1. shandite Rh3Sn2S2 (R-3m): r2SCAN+rVV10 calculated band gap 0.00 eV
2. PbY3N2 (P63/mmc): DFT (r2SCAN) calculated band gap 0.00 eV
3. HfZr3N2 (P-3m1): DFT (r2SCAN) calculated band gap 0.00 eV
4. Ag2BeSiO4 (I-4): hybrid DFT (HSE06) calculated band gap 2.65 eV
5. Mg7NiO8 (P4/mmm): hybrid DFT (HSE06) calculated band gap 5.33 eV
6. BaZn(BO3)F (P-6): hybrid DFT (HSE06) calculated band gap 5.44 eV; vs expt.: optical gap = 5.56 eV (UV cut-off)
7. In2Ti2O7 (Fd-3m): hybrid DFT (HSE06) calculated band gap 2.06 eV
8. SrPdZr7O16 (P1), no spin: r2SCAN0 calculated band gap 4.92 eV
9. Cu2SnSe2S (Cc): hybrid DFT (HSE06) calculated band gap 0.30 eV
10. Ga3O3N (R-3m): hybrid DFT (HSE06) calculated band gap 3.42 eV
11. CuHg2GaTe4 (Pmn21): HSE06+D3 calculated band gap 0.81 eV
12. Gd2Zn6Ge3 (P-62m): DFT (r2SCAN) calculated band gap 0.00 eV
13. Zr7N8 (Fm-3m): DFT (r2SCAN) calculated band gap 0.00 eV
14. CsAgPSe3 (P21/c): DD-r2SCANH with spin-orbit coupling calculated band gap 2.95 eV; vs expt.: band gap = 2.55 eV (powder, 295 K, diffuse reflectance)
15. CuMg2AlSe4 (Pmn21): hybrid DFT (HSE06) calculated band gap 2.79 eV
16. Sc9In6CTe18 (Cm), NM calculation: r2SCAN+rVV10 calculated band gap 0.00 eV
17. beta-InSe (P63/mmc): an optimally tuned hybrid with spin-orbit coupling calculated band gap 1.48 eV; vs expt.: band gap = 1.34 eV (as the energy of the lowest free exciton, at 17 K, by optical absorption, on a single crystal)
18. CdSbP (I212121): HSE06+D3 calculated band gap 0.48 eV
19. CaPd2Ge2 (I4/mmm): DFT (r2SCAN) calculated band gap 0.00 eV; vs expt.: band gap = 0 eV (a metal, no gap)
20. InS (I4/mmm): G0W0 with spin-orbit coupling calculated band gap 0.71 eV; vs expt.: InS (Pnnm): band gap = 1.9 eV (single crystal, 300 K, optical measurements)
21. Mg2HgF6 (P42/mnm): hybrid DFT (HSE06) calculated band gap 4.82 eV
22. CuPtS2 (Pmna): hybrid DFT (HSE06) calculated band gap 0.00 eV
23. Zn8TiSn15O40 (Cm): r2SCANh calculated band gap 2.81 eV
24. SrCaO2 (R-3m): hybrid DFT (HSE06) calculated band gap 4.94 eV
25. Pb3SnTe4 (R3m), NM calculation: HSEsol calculated band gap 0.29 eV
26. tetragonal Sr2NiMoO6: PBE0 calculated band gap 4.33 eV; vs expt.: Sr2NiMoO6 (I4/m): band gap = 2.1 eV (nanostructure, optical absorption)
27. Tb4PdZn3 (P4/mmm): DFT (r2SCAN) (remark: 4f levels left out) calculated band gap 0.00 eV
28. NdGaTe2 (P21/m): hybrid DFT (HSE06) (remark: 4f levels left out) calculated band gap 1.28 eV
29. ScAl3N4 (Pm): r2SCAN+rVV10 calculated band gap 4.13 eV
30. Cs7TlPd4I24 (I-42m): HSEsol calculated band gap 1.37 eV
31. Ag2MgSiSe4 (I-42m): hybrid DFT (HSE06) calculated band gap 1.83 eV
32. Ca3La2Ag3SbF18 (P3): DFT (r2SCAN) calculated band gap 3.84 eV